Computed values

| compound | space group | case | theory | cell volume per atom [Å³/atom] | experiment |
|---|---|---|---|---|---|
| Al5Co4Mo | P4/mmm | - | HISS | 12 | - |
| AlAg2 | Pmmn | biaxially strained by -1.5% in the (001) plane | PET-OMat-S (machine-learned potential) | 17 | - |
| KRbC2O2 | Cmcm | uniaxial strain ∥ [010]: +3% | CHGNet 0.3.0 (machine-learned potential) | 18 | - |
| Al8GaInAs4P6 | Pm | - | WC | 22 | - |
| Ni2CoWMoSi4 | C2 | pressurized to 4 GPa | PET-MAD-S 1.6 (machine-learned potential) | 14 | - |
| PuCoC2 | Amm2 | - | vdW-DF2 | 13 | - |
| PtCo2CuRuAl5 | Cm | +1.5% uniaxial strain along [010] | SevenNet-l3i5 (machine-learned potential) | 14 | - |
| NaPbMnH6 | F-43m | - | r2SCAN | 11 | - |
| Zn4FeHf | F-43m | - | SevenNet-l3i5 (machine-learned potential) | 15 | - |
| CrCaF6 | R-3 | - | PET-OMat-S (machine-learned potential) | 16 | volume 14.54 Å³/atom (diffraction) |
| Co3AgNi | Cm | - | MACE-MPA-0 (machine-learned potential) | 12 | - |
| ScPtCuZn | F-43m | - | PBEsol | 15 | - |
| K2GeClBr5 | I4mm | - | PBEsol | 30 | - |
| Sn2Os | I4/mcm | uniaxial strain ∥ [100]: +3% | PET-MAD-S 1.6 (machine-learned potential) | 20 | - |
| B7P4Sb3 | R3m | - | r2SCAN | 14 | - |
| CaC4O4 | I41/amd | - | MACE-MPA-0 (machine-learned potential) | 14 | - |